First-principles data

* LaYCu2In6 (Amm2): r2SCAN formation energy per atom -0.42 eV atom⁻¹
* VMoC2 (R3m): HSE12s (remark: without LO-TO splitting) ω_max(Γ) 780 cm-1
* Li3ScAs2 (P-3m1): PBEsol wavenumber of the lowest-lying optical phonon at the Brillouin zone centre (negative if imaginary) 133.0 cm-1
* MnNi5 (Cmmm), on the lattice of TaNi5: OFR2 net spin moment 1.11 μB/atom
* WTi4 (C2/m): r2SCAN electronic density of states near the Fermi level (within about 0.2 eV) 1.344 states/eV per atom
* TiIr2Cu (P4/mmm): HSE12 calculated E_g 0.00 eV
* PdS (P4_2/mmc): PET-OMAD-S (machine-learned potential) volume 18.3 A^3/atom; vs experiment: PdS (P42/m): volume = 17.07 Å³/atom (diffraction)
* LiCaRuGa3 (R3m), (0001) biaxial strain, ε = +0.75%: HSE06 wavenumber of the lowest-lying optical phonon at the Brillouin zone centre (negative if imaginary) 113.4 cm-1